DFT (r2SCAN) predicts that Ru2Ni (space group P-3m1, No. 164) ((0001) biaxial strain, ε = +0.8%) has a lattice parameter a of 2.663 Å, a lattice parameter c of 6.293 Å, a mass per unit volume of 11.21 g/cm3, a nearest-neighbor distance averaged over all atoms of 2.599 Å, a min. Ru–1NN distance of 2.597 Å and a distance from ruthenium to the furthest atom in its first coordination sphere of 2.663 Å.

DFT (r2SCAN) predicts that HgCd2SSe2 (space group P3m1, No. 156) has a mass per unit volume of 7.618 g/cm3, a nearest-neighbor distance averaged over all atoms of 2.794 Å, a lattice parameter a of 3.982 Å, a lattice parameter c of 9.768 Å and an average nearest-neighbor distance at the 6-coordinate Hg site of 2.831 Å.

DFT (r2SCAN) predicts that BaNiZnAs2 (space group I-4m2, No. 119) has a mass per unit volume of 6.438 g/cm3, a nearest-neighbor distance averaged over all atoms of 2.643 Å, a lattice parameter a of 4.089 Å, a lattice parameter c of 12.69 Å and an average nearest-neighbor distance at the 4-coordinate Ni site of 2.450 Å.

DFT (LDA) gives PdCuO2 (space group R-3m) a lowest optical-branch frequency at the BZ center (negative for an imaginary mode) of 153.0 cm⁻¹.

r²SCAN+D3(BJ)-ATM gives Y2AlN3 (space group Immm, No. 71) (biaxially strained by +2.4% in the (010) plane, cell otherwise fixed) an E(ε) − E(0) of 19.91 meV atom⁻¹ and a direction-averaged in-plane stress σip (positive for tension) of 9.736 GPa.

Measurements on unstrained NiMoO4 (P2/c) find a highest zone-centre phonon of 852 cm⁻¹ (polycrystal, 295 K, Raman spectroscopy). DFT (PBEsol) gives wolframite-type NiMoO4 (space group P2/c) (-2.4% uniaxial strain along [100]) (remark: not the ground state; without LO-TO splitting) a top zone-centre optical mode of 792 cm⁻¹.

PET-OMAD-S (machine-learned potential) gives Ba2Ge3Si (space group P-6m2) a lowest optical-branch frequency at the BZ center (negative for an imaginary mode) of 63.20 cm⁻¹.

TM predicts that SrSn2Te3 (space group P-3m1, No. 164) has a calculated direct band gap of 0.681 eV.

PET-OMat-S (machine-learned potential) gives Pb2Fe2OS2F2 (space group I4/mmm, No. 139) ((001) biaxial strain, ε = -2%) (remark: without LO-TO splitting) a top zone-centre optical mode of 586 cm⁻¹.

DFT (PBEsol) gives L12 NbRu3 (+2% [001] uniaxial strain) a lowest optical-branch frequency at the BZ center (negative for an imaginary mode) of 138.5 cm⁻¹.

DFT (LDA) predicts that VCu (space group Cmmm, No. 65) has an average volume per atom of 12 Å^3/atom.

DFT (r2SCAN) gives elpasolite Cs2KAlF6 (space group Fm-3m) (remark: without LO-TO splitting) a top zone-centre optical mode of 566 cm⁻¹.

HSEsol predicts that CaSr5As4 (space group P-3m1) has a calculated VBM–CBM gap of 1.3 eV.

DFT (PBEsol) gives Lu4O4HF3 (space group Pm, No. 6) a bulk modulus B0 of 146 GPa.

DFT (r2SCAN) gives rutile ruthenium dioxide (biaxially strained by +3% in the (110) plane, cell otherwise fixed) a nearest-neighbor distance averaged over all atoms of 1.971 Å, a min. O–1NN distance of 1.945 Å and a distance from oxygen to the furthest atom in its first coordination sphere of 2.040 Å.

hybrid DFT (HSE06) gives Cs3KAg2Sb2 (space group Pm, No. 6) a Γ-point frequency of the computational cell's topmost phonon branch of 183.8 cm⁻¹ and an excess enthalpy over a mechanical mixture of Cmcm K2AgSb and Cmcm Cs2AgSb of 10.31 meV atom⁻¹.

r²SCAN-L predicts that CoNiCuAl2 (space group P3m1, No. 156) ([0001], [1-100] shear strain component = +1.5%) has a density of electronic states g(E) within roughly 0.2 eV on either side of the Fermi level of 0.572 states/eV per atom, an E(ε) − E(0) of 0.450 meV atom⁻¹ and a shearing stress (τ) of 0.706 GPa.

DFT (LDA) gives SiSn (space group R-3m, No. 166) a density of electronic states g(E) within roughly 0.2 eV on either side of the Fermi level of 0.228 states/eV per atom and a ⟨vF⟩ of 4.619 10⁵ m/s.

DFT (r2SCAN) gives Cu2CoGeSe4 (space group I-42m, No. 121) (remark: doubtful: it includes the strain energy of another functional's geometry) a formation energy per atom of -0.3 eV atom⁻¹.

HISS predicts that Mg2GaSi (space group Amm2) has a density of electronic states g(E) within roughly 0.2 eV on either side of the Fermi level of 0.142 states/eV per atom.

PET-OMat-S+D3(BJ) (machine-learned potential) gives SrMg2As2 (space group P-3m1, No. 164) an average volume per atom of 24 Å^3/atom.

Experimentally, Ca2Nb2O7 (Pna21) has a volume of 12.72 Å³/atom (diffraction). SevenNet-0 (machine-learned potential) gives Ca2Nb2O7 (calcium pyroniobate) (space group Cmc21, No. 36) an average volume per atom of 14 Å^3/atom.

DFT (PBEsol) predicts that YCo2Ag (space group P4/mmm) has a total magnetic moment per atom of 0.4 μ_B/atom.

DFT (r2SCAN) gives Sr2Ca4TeSe4S (space group C2, No. 5) an average distance from Se to its 6 nearest neighbors of 3.040 Å and an average distance from S to its 6 nearest neighbors of 2.973 Å.

SevenNet-0 (machine-learned potential) predicts that CdCuOS (space group P4/nmm, No. 129) ((100) biaxial strain, ε = +0.75%) has an E(ε) − E(0) of 0.610 meV atom⁻¹ and a direction-averaged in-plane stress σip (positive for tension) of 0.827 GPa.

hybrid DFT (HSE06) gives KTlSSe (space group I212121, No. 24) a calculated direct band gap of 1.580 eV.

r²SCAN+rVV10 gives YScIn2N4 (space group C2/m) (-2.4% biaxial strain in the (001) plane) an average volume per atom of 12 Å^3/atom.

vdW-DF-cx gives NbF4 (niobium tetrafluoride) (space group I4/mmm, No. 139) (+1% [100] uniaxial strain) a calculated VBM–CBM gap of 0.0 eV.

DFT (r2SCAN) predicts that NbAlC (space group P4/nmm, No. 129) has a ρλ along the c-axis of 14.36 10⁻¹⁶ Ω m².

hybrid DFT (HSE06) predicts that MoCo8 (space group I4/mmm) has a formation energy per atom of 0.0 eV atom⁻¹.

DFT (r2SCAN) gives BaZrAg (space group P4/nmm) (remark: doubtful) an ωp ∥ c of 1.516 eV.

DFT (r2SCAN) predicts that GeSi10C (space group P3m1, No. 156) (biaxially strained by -3% in the (0001) plane, cell otherwise fixed) has a lowest optical-branch frequency at the BZ center (negative for an imaginary mode) of 68.41 cm⁻¹.